Calculated properties

Q: What does RPBE against the same structure give for trigonal AlKO₈Si₃ in P3 (compare: structure)?
A: The ΔE (RPBE) relative to the lower-lying structure in the trial report is 17 meV per atom.

Q: What does PBE give for tetragonal IrLi₄O₅ in I4/m?
A: The net spin moment is 0.00 μ_B/atom.

Q: What does HSE06 give for Ca2PbIrO6 in P21?
A: The max. atomic moment is 1.16 μ_B, the μ_0M_s is 0.00 T and the FM stabilisation energy against the most favourable competing order is -64 meV per magnetic atom.

Q: What does r²SCAN+rVV10 give for monoclinic Br₂CoY₂ in P2₁/m?
A: The enthalpy of formation is -1.18 eV/atom.

Q: What does r²SCAN+rVV10 give for K2CuBe3P3 in P63mc?
A: The atomic volume is 18.0 Å³/atom.

Q: What does r2SCAN give for orthorhombic CoGaSc in Pnma?
A: The max. atomic moment is 0.92 μ_B, the μ_0M_s is 0.00 T, the absolute value of the spin polarization at E_F is 0.0 % and the FM stabilisation energy against the most favourable competing order is -17 meV per magnetic atom.

Q: What does the learned potential PET-OMATPES, at its own relaxed structure and not DFT's give for monoclinic Cl₂CrF₄Nb in C2/c?
A: The volume of the structure optimised with an ML potential alone is 21.63 Å³/atom, the formation energy E_f from a purely MLIP-based relaxation is -2.501 eV/atom and the ML-predicted energy above hull at the ML-relaxed geometry is 77 meV per atom.

Q: What does PBE give for orthorhombic AsBa in Pnma?
A: The enthalpy of formation is -0.98 eV/atom.

Task: estimate the PBE+U result for Ni7O8 in P4/mmm.
Answer: net spin moment 0.00 μ_B/atom

Q: What does r2SCAN give for hexagonal Cl₃KrMo in P6₃/mmc?
A: The atomic volume is 32.2 Å³/atom.

Task: estimate the r²SCAN+rVV10 result for orthorhombic Cs₂Te in Pnma.
Answer: atomic volume 48.5 Å³/atom

Task: estimate the HSE06 result for trigonal GaSeSi₂ in P-3m1.
Answer: theoretical band gap 1.54 eV

Task: estimate the r2SCAN result for Rb2RhO2 in C2/m.
Answer: calculated density 4.53 g/cc and atomization energy per atom 3.59 eV/atom

Q: What does r²SCAN+U give for Li2NiF5 in P2/m?
A: The enthalpy of formation is -2.49 eV/atom.

Task: estimate the r2SCAN result for orthorhombic HgLa₅N₂ in Cmmm.
Answer: enthalpy of formation -0.93 eV/atom

Task: estimate the PBE result for trigonal Au₃RbSe₂ in P-3m1.
Answer: calculated density 7.19 g/cc, energy relative to competing phases -40 meV per atom and atomization energy per atom 2.98 eV/atom

Q: What does r2SCAN give for orthorhombic FeMnS₃Tl in Pmm2?
A: The theoretical direct gap E_g^dir is 0.90 eV.

Task: estimate the r2SCAN result for orthorhombic B₆CrGdRe in Imm2.
Answer: calculated density 8.81 g/cc, energy relative to competing phases 94 meV per atom, atomization energy per atom 6.29 eV/atom and N(E_F) 0.28 per eV per atom

Task: estimate the r2SCAN result for rhombohedral AgCaCuF₆ in R-3.
Answer: net spin moment 0.00 μ_B/atom

Task: estimate the r²SCAN+rVV10 result for triclinic Ag₃CsTe₂ in P-1 (spin polarisation off).
Answer: bulk modulus 30 GPa

Q: What does r²SCANh give for tetragonal SrHfO3 in I4/mcm?
A: The enthalpy of formation is -3.66 eV/atom.
Experiment gives SrHfO3 (Pnma) a formation enthalpy of -1784 kJ/mol (298 K, Kubaschewski's thermochemical tables).

Q: What does r2SCAN give for GdMoC2 in Pnma?
A: The max. atomic moment is 6.91 μ_B, the μ_0M_s is 0.00 T, the absolute value of the spin polarization at E_F is 0.0 % and the FM stabilisation energy against the most favourable competing order is -4 meV per magnetic atom.

Q: What does the Wannier-Mott model (on r²SCAN's masses and permittivity) give for hexagonal As₄ClCsO₆ in P6/mmm?
A: The E_b (Wannier-Mott) is 0.607 eV and the Wannier exciton Bohr radius a_X is 3.4 Å.

Task: estimate the r2SCAN result for orthorhombic ordered PtSn₀.₅Si₀.₅ in Pmmn.
Answer: atomic volume 18.0 Å³/atom